First-principles data

With DFT (PBEsol), we obtain for a (110)-oriented surface of ordered Mg₀.₇₅Zn₀.₂₅O (space group P4/mmm, tetragonal) (10.6 Å thin film) a nearest-neighbor distance averaged over all atoms of 2.098 Å, a slab thickness between the outermost nuclei of 8.596 Å and a shortest interatomic distance of 2.078 Å.
With DFT-LDA, we obtain for GeSb₂S₂Te₂ (space group R3m, rhombohedral) (remark: doubtful) a directional harmonic mean hole mass ⟨1/m_h*⟩⁻¹ of 0.761 m0.
Calculations on Sn_{P} (next to 2 Al and 2 In) in InGaAlP₃ (space group Imm2, orthorhombic) (1 in every 15 substituted) with DFT (PBE) yield a total spin moment per cell of 0.937 μB and a largest atomic spin magnetic moment of 0.170 μB.
Calculations on a (0001)-oriented surface of α-quartz germanium oxide (space group P3₂21, trigonal) (9.5 Å thin film) with DFT (r2SCAN) yield an electron affinity χ of 5.21 eV.
With PBE+D3(BJ), we obtain for Sᵢ⁰ in WSSe (space group P-6m2, hexagonal) (pure-element reservoirs, 36-atom supercell) an E_f of 1.59 eV.
Calculations on a (0001)-oriented surface of CrSi2-type HfSn₂ (10.3 Å thin film) with DFT (PBE) yield a surface formation energy of 1.16 J/m2.
With DFT (PBEsol), we obtain for O_{F} in sodium octafluoroprotactinate (space group I4/mmm, tetragonal) (12.5% O substitution) a lattice parameter a of 5.453 Å, a c lattice constant of 11.11 Å, an average distance from the dopant site to its 7 nearest neighbors of 2.448 Å and a ΔV_atom/V_atom of 2.156 %.
With DFT-LDA, we obtain for ordered Mg₀.₃₇₅Zn₀.₆₂₅S (space group Pm, monoclinic) a mean separation ⟨d⟩ between zinc and its 4 closest neighbors of 2.318 Å.
With DFT (PBEsol), we obtain for Br substituting for Te (7-fold site) in Rh3Te2 (space group Cmcm) (25% Br) (remark: doubtful) a lattice parameter a of 3.655 Å, a b-axis length of 12.20 Å, a c lattice constant of 7.800 Å and an average distance from the dopant site to its 7 nearest neighbors of 2.637 Å.
With SevenNet-l3i5 (machine-learned potential), we obtain for a (001)-oriented surface of cotunnite-type strontium dihydride (10.8 Å thin film) a surface formation energy of 0.44 J/m2.
With PBE+D3(BJ), we obtain for a two-dimensional crystal of SbNbSe₄ (space group P2/m, monoclinic) (2-layer slab) a cleaving energy of 0.46 J/m2.
Calculations on Vac_{C}⁰ in Si₆CGe₅ (space group Pmm2, orthorhombic) (pure-element reservoirs, 48-atom supercell) with DFT (PBE) yield an E_f of 0.32 eV.
With DFT (r2SCAN), we obtain for MnNi2In (space group Fm-3m) an electronic DOS in a window of about ±0.4 eV centered on the Fermi energy of 0.576 states/eV per atom, a degree of spin polarisation around E_F of -40.01 % and a largest atomic spin magnetic moment of 3.813 μB. In the lab, it shows an ordered moment of 3.7 μB (for Mn, 15 K, XMCD).
With PET-OMAD-S (machine-learned potential), we obtain for ordered K₀.₅Rb₀.₅H (space group P4/mmm, tetragonal) a cell volume per atom of 24.2 Å3/atom.
Calculations on a (010)-oriented surface of orthorhombic TiNiSi (space group Pnma, orthorhombic) (5.5 Å thin film) with DFT (PBE) yield a nearest-neighbor distance averaged over all atoms of 2.382 Å, a slab thickness between the outermost nuclei of 3.949 Å and a shortest interatomic distance of 2.264 Å.
Calculations on a (10-10)-oriented surface of wurtzite cadmium(II) selenide (space group P6₃mc, hexagonal) (3.7 Å thin film) with PBE+D3(BJ) yield a surface formation energy of 0.36 J/m2.
With PET-MAD-S 1.6 (machine-learned potential), we obtain for NaAgCo₂O₄ (space group C2/m, monoclinic) (remark: without LO-TO splitting) a highest Γ-point phonon frequency of 579 cm^-1.
With DFT (PBE), we obtain for ordered Sc₀.₂₅In₀.₂₅Al₀.₂₅Ga₀.₂₅N (space group Pm, monoclinic) a ΔH_f of -0.78 eV/atom.
Calculations on Vac_{F}⁰ in H₄SnN₂F₂ (space group C2/m, monoclinic) (36-atom supercell) with vdW-DF (remark: doubtful: the moment doesn't fit the electron count, so bands are partly filled on this k-mesh) yield a total spin moment per cell of 0.876 μB and a largest atomic spin magnetic moment of 0.370 μB.
With MACE-MPA-0 (machine-learned potential), we obtain for a (100)-oriented surface of NiPtGeSi (space group Pmn2₁, orthorhombic) (7.1 Å thin film) a surface formation energy of 1.35 J/m2.
Calculations on the (001) surface of rock-salt CdS (space group Fm-3m) (16.2 Å film) with DFT (PBEsol) yield an ionization potential (IP) of 5.16 eV. As measured, CdS (P63mc) has an ionisation energy of 7.21 eV.
With r2SCAN+D3(BJ), we obtain for a sheet of CuI (space group P3m1) (1 layer) an electron band mass of 0.37 m0.
Calculations on a (110)-oriented surface of gallium(III) antimonide-I (13.2 Å thin film) with PBE+D3(BJ) (remark: doubtful: it includes the strain energy of another functional's geometry) yield a surface formation energy of 0.66 J/m2.
Calculations on P_{S} (site 2 of 2) in 4H-stannic sulfide (1 in every 16 substituted) with PBE+D3(BJ) (remark: doubtful) yield a total spin moment per cell of 0.999 μB.
With DFT (PBEsol), we obtain for the (11-20) surface of YAlO3 (space group R-3c) (8.0 Å film) an electron affinity χ of 2.68 eV.
With DFT (PBE), we obtain for a (11-20)-oriented surface of Sn₂CGe (space group P3m1, trigonal) (7.9 Å thin film) an electron affinity χ of 4.09 eV.
With MACE-MPA-0+D3(BJ) (machine-learned potential), we obtain for wolframite-type scandium orthotantalate a cell volume per atom of 11.8 Å3/atom.
With DFT-LDA, we obtain for a (11-20)-oriented surface of ordered NaCl₀.₅Br₀.₅ (space group R-3m, rhombohedral) (4.0 Å thin film) a surface formation energy of 0.35 J/m2.
With DFT (PBEsol), we obtain for Cu₂TlSe₂ (space group I4/mmm, tetragonal) a lattice parameter a of 3.770 Å, a c lattice constant of 14.07 Å, a density ρ of 8.128 g/cm^3, a nearest-neighbor distance averaged over all atoms of 2.612 Å and a shortest interatomic distance of 2.435 Å. Experiment gives Cu2TlSe2 (I4/mmm) a = 3.857, c = 14.038 Å.
Calculations on disilver selenide (space group Cmcm, orthorhombic) with HSE06@PBE yield a calculated band gap of 1.25 eV. When Ag2Se (P212121) is measured, the band gap is 0.08 eV (293 K).
Calculations on ordered ZnS₀.₆Se₀.₄ (space group C2, monoclinic) with HSE06@PBE yield a calculated band gap of 2.92 eV.
Calculations on a (11-20)-oriented surface of L11 NiCu (6.2 Å thin film) with DFT (PBEsol) yield a nearest-neighbor distance averaged over all atoms of 2.389 Å, a slab thickness between the outermost nuclei of 4.901 Å and a shortest interatomic distance of 2.331 Å.